Computed values

According to DFT-PBEsol, orthorhombic tungsten titanium oxide WTiO4 (Cmmm) ((100) plane strained biaxially by -1.5%) (remark: doubtful) has a minimum first-shell distance around O of 1.950 Å. At the DFT (LDA) level, TaGe (P63/mmc) (at 4 GPa, started as NiAs type) (remark: doubtful: it includes the strain energy of another functional's geometry) shows an enthalpy relative to the zinc-blende phase of -1480 meV per atom. At the revPBE level, a sheet of PbTl2GeTe2 (remark: doubtful) shows an average DOS within approximately ±0.2 eV of the Fermi level of 0.048 states/eV per atom. At the DFT (LDA) level, tetragonal thallium silver iodide TlAgI2 (P4/mmm) (remark: without LO-TO splitting) shows a highest phonon wavenumber at q = 0 (without LO–TO splitting) of 115 cm^-1. At the DFT-PBEsol level, Sc5YN6 (C2/m) (+3% uniaxial strain along [100]) shows an a-axis length of 14.41 Å, a length of lattice vector b of 3.190 Å, a cell length c of 6.397 Å, a D_calc of 4.623 g/cc, an avg. NN distance rNN of 2.234 Å and a minimum first-shell distance around Y of 2.318 Å. According to PBE+D3(BJ), trigonal V2Mo2S5Se3 (P3m1) has a ΔHf of -0.88 eV atom⁻¹. At the DFT-r2SCAN level, monoclinic indium aluminum nitride In3AlN4 (Pc) (biaxially strained by +2% in the (001) plane, cell otherwise fixed) shows an avg. NN distance rNN of 2.046 Å, a minimum first-shell distance around In of 2.146 Å and a maximum first-shell bond length around indium of 2.260 Å. According to DFT-PBE, Cr3B4 (Immm) (+1% biaxial strain in the (001) plane) has an average DOS within approximately ±0.2 eV of the Fermi level of 0.704 states/eV per atom, a total energy per atom referenced to zero strain of 3.074 meV per atom and a ⟨σ∥⟩ (tension positive) of 6.025 GPa. According to MEAM (force field), L11 PtCu (R-3m) (-0.5% biaxial strain in the (0001) plane) has a total energy per atom referenced to zero strain of 0.713 meV per atom and a ⟨σ∥⟩ (tension positive) of -1.679 GPa. According to MEAM (force field), cubic Ti2Ni intermetallic (Fd-3m) (-2.4% uniaxial strain parallel to [001]) has a total energy per atom referenced to zero strain of 3.414 meV per atom and a σ (uniaxial, tension positive) of -2.970 GPa. At the DFT-HSE06 level, orthorhombic magnesium zinc sulfide Mg3ZnS4 (Cmmm) shows a computed energy band gap of 2.28 eV. Experimentally, unstrained Cu2CdSnSe4 (I-42m) has a volume of 24.26 Å³/atom (diffraction). According to PET-OMAD-S (machine-learned potential), stannite Cu2CdSnSe4 (I-42m) (-0.8% biaxial strain in the (001) plane) has an atomic volume of 23.9 Å³/atom. According to MACE-MPA-0 (machine-learned potential), Mn2AlGa2 (Cmmm) has a GH of 37.75 GPa, a Hill-averaged Young's modulus of 100.7 GPa, a Poisson's ratio (Hill) of 0.334, a polycrystalline longitudinal sound velocity of 4.837 km s⁻¹, a polycrystalline transverse sound velocity of 2.417 km s⁻¹ and a Debye characteristic temperature from elastic data of 333.4 K. According to DFT-PBE, orthorhombic NdOCl (Cmme) (+2% uniaxial strain parallel to [100]) has a total magnetic moment per atom of 0.00 Bohr magnetons per atom. According to DFT-PBE, orthorhombic CoRh2CuAl8 intermetallic (Cmmm) has a D_calc of 4.596 g/cc, an avg. NN distance rNN of 2.500 Å, an a-axis length of 5.458 Å, a length of lattice vector b of 8.500 Å, a cell length c of 8.476 Å and an average of the 10 shortest interatomic distances from the Co site of 2.543 Å. According to DFT-PBE, rhombohedral Pb7S4Se3 (R3m) has a ΔHf of -0.63 eV atom⁻¹.